Task: estimate the r2SCAN meta-GGA result for cubic In<sub>2</sub>Ge<sub>2</sub>O<sub>7</sub>.
Answer: average electron effective mass 0.22 m_e

Task: estimate the r2SCAN meta-GGA result for CSi3 (P3m1) (+1.2% biaxial strain in the (0001) plane).
Answer: lattice parameter along the a axis 3.458 Å, lattice constant c 11.62 Å, calculated density 2.657 g/cm³, avg. NN distance r<sub>NN</sub> 2.051 Å, shortest C–neighbor distance in the first coordination shell 1.903 Å and distance from C to its farthest first-shell neighbor 2.075 Å

Q: What does PBE+D3(BJ) give for InCuCl<sub>4</sub> (C2/m, no. 12)?
A: The calculated density is 3.852 g/cm³, the avg. NN distance r<sub>NN</sub> is 2.527 Å, the lattice parameter along the a axis is 11.80 Å, the cell parameter along the b axis is 3.720 Å, the lattice constant c is 6.387 Å and the interaxial angle β in the conventional cell is 99.95 degrees.

Task: estimate the rev-vdW-DF2 result for MoWTe<sub>4</sub> (C2/m, no. 12) (remark: doubtful).
Answer: average electron effective mass 0.47 m_e

Task: estimate the SevenNet-0+D3(BJ) (machine-learned potential) result for moschelite (HgI) (external pressure of 2 GPa).
Answer: volume 31.9 A^3/atom
Experiment gives HgI (I4/mmm) at ambient pressure a volume of 35.39 Å³/atom (diffraction).

Q: What does PET-OMAD-S (machine-learned potential) give for B7N6P (I-4m2) (+2.25% biaxial strain in the (001) plane, other dimensions held)?
A: The elastic strain energy is 14.59 meV per atom and the mean biaxial stress (tension positive) is 15.28 GPa.

Task: estimate the DFT (PBE) result for Co<sub>3</sub>YB<sub>2</sub> (P6/mmm, no. 191) (+2% isotropic strain within the (0001) plane).
Answer: electronic density of states near the Fermi level (within about 0.2 eV) 0.562 states/eV per atom, elastic strain energy 8.442 meV per atom and mean biaxial stress (tension positive) 5.894 GPa

Task: estimate the PET-MAD-S 1.6+D3(BJ) (machine-learned potential) result for AlGaInAs<sub>3</sub> (P3m1, no. 156).
Answer: lowest optical phonon frequency at Γ (imaginary shown as negative) 47.74 1/cm

Task: estimate the PET-MAD-S 1.6 (machine-learned potential) result for Sn<sub>3</sub>CGe<sub>2</sub> (Cm, no. 8).
Answer: heat of formation 0.44 eV/atom

Q: What does DFT (PBEsol) give for Sn2CGe (Cm)?
A: The heat of formation is 0.58 eV/atom.

Task: estimate the DFT (PBEsol) result for NaLiSe2 (P3m1) (P3m1 order with 50% unlike pairs).
Answer: volume 21.9 A^3/atom

Task: estimate the MACE-MPA-0 (machine-learned potential) result for V<sub>3</sub>Te<sub>4</sub> (P6<sub>3</sub>/m, no. 176) (remark: doubtful: it relaxed to a cell whose proportions differ from the given one's by over 8%).
Answer: Hill-averaged shear modulus G<sub>H</sub> 22.63 GPa, modulus of elasticity (Hill average) 54.14 GPa, elastic stiffness c11 55.58 GPa, elastic stiffness c12 15.28 GPa, elastic stiffness c13 20.52 GPa and elastic stiffness c33 43.86 GPa